{"formula": "FeZn6", "sg": "Fm-3m", "xc": "r2SCAN meta-GGA", "net magnetization [Bohr magnetons per atom]": 0.20}
{"formula": "full-Heusler VCo2Ga", "xc": "DFT (PBEsol)", "net magnetization [Bohr magnetons per atom]": 0.50, "experimental value": "saturation moment per atom = 0.4825 μB (L2_1 cubic full Heusler, 0 K, vibrating sample magnetometry)"}
{"formula": "UPdGa", "sg": "P-62m", "xc": "HSE06 hybrid DFT", "net magnetization [Bohr magnetons per atom]": 0.78}
{"formula": "RuPd3Ge2Si2", "sg": "P4mm", "xc": "BLYP", "net magnetization [Bohr magnetons per atom]": 0.06}
{"formula": "EuCu2Si2", "sg": "I4/mmm", "case": "at 16 GPa", "xc": "rMS-RPBEl", "net magnetization [Bohr magnetons per atom]": 1.33}
{"formula": "Sc5Fe4Cu", "sg": "P4/mmm", "xc": "HSE06 hybrid DFT", "remark": "doubtful: the cell isn't fully relaxed", "net magnetization [Bohr magnetons per atom]": 1.02}
{"formula": "FeCo4Ni2", "sg": "R3m", "case": "-1.5% biaxial strain in the (0001) plane", "xc": "MGGAC", "net magnetization [Bohr magnetons per atom]": 1.60}
{"formula": "Fe5Co2Ni5", "sg": "C2/m", "xc": "r2SCAN meta-GGA", "net magnetization [Bohr magnetons per atom]": 1.79}
{"formula": "HgCr2O4 (mercury chromite)", "sg": "I41/amd", "case": "-2% biaxial strain in the (100) plane", "xc": "DFT-LDA", "net magnetization [Bohr magnetons per atom]": 0.00}
{"formula": "Ni7Hg", "sg": "Fm-3m", "xc": "TM", "remark": "doubtful", "net magnetization [Bohr magnetons per atom]": 0.47}
{"formula": "trirutile Ta2VO6", "case": "+2% biaxial strain in the (001) plane", "xc": "DFT-LDA", "remark": "not the ground state", "net magnetization [Bohr magnetons per atom]": 0.33}
{"formula": "SbTiO3", "sg": "R3m", "xc": "DFT (PBEsol)", "net magnetization [Bohr magnetons per atom]": 0.17}